DFT results

Crystal & Symmetry & System & Functional & Remark & Result & experiment \\
\hline
C13H6F4O4Se & P2_12_12_1, orthorhombic & - & rVV10 & doubtful & lattice constant a 6.225 Å & - \\
C3H5AuClN & P2_1/m, monoclinic & - & r²SCAN+D3(BJ) & - & lattice constant a 4.328 Å; length of lattice vector b 6.184 Å; c-axis length 9.935 Å; density 3.609 g/cm^3; mean nearest-neighbour (NN) spacing 1.285 Å; β (conventional cell) 95.73 degrees & a = 4.463, b = 6.301, c = 10.063 Å (single crystal, 203 K, single-crystal X-ray diffraction, on the paper's own axes) \\
Sc2PtCu2 & I4/mmm & -2.4% uniaxial strain along [110] & DFT (r2SCAN) & - & lattice constant a 3.287 Å; c-axis length 14.67 Å; density 8.641 g/cm^3; mean nearest-neighbour (NN) spacing 2.655 Å; shortest bond length from Pt to its first coordination sphere 2.785 Å; maximum distance from Pt to its first-shell neighbors 3.287 Å & - \\
FeAl5 & P-62m, hexagonal & ferromagnetic & DFT-PBEsol & - & lattice constant a 4.713 Å; c-axis length 4.420 Å; density 3.725 g/cm^3; mean nearest-neighbour (NN) spacing 2.638 Å & - \\